Calculated properties

crystal; space group; case; theory; remark; result; experiment
orthorhombic AgCs2As; Cmcm, No. 63; +3% (001) biaxial strain; r²SCAN; -; "minimum optical phonon frequency ω_min at the Γ point (imaginary modes negative) 34.77 cm⁻¹; direction-averaged optical dielectric constant 6.159; n_avg (long-wavelength limit, mean over directions) 2.482"; -
tetragonal ordered In0.4Al0.6P; I-4m2, No. 119; -; PET-MAD-S 1.6 (machine-learned potential); -; "GH 40.03 GPa; Young's modulus (Voigt–Reuss–Hill average) 101.7 GPa; elastic modulus C11 134.7 GPa; elastic modulus C12 29.63 GPa; elastic modulus C13 56.01 GPa; elastic modulus C33 109.5 GPa"; -
monoclinic HfRb2Cl2I4; C2/m, No. 12; uniaxially strained by -1% along [100]; HSEsol; -; mean atomic volume 37 A^3/atom; -
zinc-blende BeS; F-43m; -0.75% biaxial strain in the (110) plane; PBEsol on HSE06 bands+SOC; -; "directionally averaged electron mobility at 300 K 541.6 cm²/Vs; electron mobility (strain-plane average, 300 K) 484.3 cm²/Vs; electron drift mobility at 300 K, perpendicular to the strain plane 656.4 cm²/Vs; μp at 300 K (isotropic average) 165.6 cm²/Vs; average μh in the strain plane at 300 K 204.7 cm²/Vs; mobility of holes along the normal to the strained plane at T = 300 K 87.39 cm²/Vs"; -
B19 MoRh; Pmma; +2.4% uniaxial strain along [010], other dimensions held; HISS; -; minimum optical phonon frequency ω_min at the Γ point (imaginary modes negative) -129.6 cm⁻¹; -
YGa2AlN4; Pmm2; -; GGA-PBEsol; -; ΔHf -0.9 eV/atom; -
MnIrCoGe; F-43m; at 9 GPa; r²SCAN; -; "N(E) within ~0.2 eV of EF 0.236 states/eV per atom; average electron speed at the Fermi level 6.467 10⁵ m/s; near-EF spin polarization 90.34 %; largest atomic spin magnetic moment 3.488 Bohr magnetons"; -
tetragonal GaZn2Ti; P4/mmm, No. 123; at the lattice parameters of VZn2Ga; r²SCAN; -; "ρ0λ within the basal plane 12.87 10⁻¹⁶ Ω m²; ρ × λ parallel to the c axis 16.97 10⁻¹⁶ Ω m²"; -
tetragonal Nb2W2Ta; I4/mmm, No. 139; -; HSE06; doubtful: it includes the strain energy of another functional's geometry; ΔHf -0.1 eV/atom; -
triclinic NbZnLaSrO6; P1, No. 1; at the lattice parameters of BaLaZnNbO6; HSE06; without LO-TO splitting; top zone-centre optical mode 756 cm⁻¹; -
spinel V2MgO4; -; -; r²SCAN; not the ground state; "N(E) within ~0.4 eV of EF 0.513 states/eV per atom; near-EF spin polarization 99.55 %; largest atomic spin magnetic moment 1.647 Bohr magnetons"; ordered moment = 0.47 μB (for V, the component along c, at a low temperature, by neutron diffraction, on a single crystal)
monoclinic Zn2CdMgSe3S; Cm, No. 8; -; MACE-MPA-0+D3(BJ) (machine-learned potential); -; incompressibility 57 GPa; -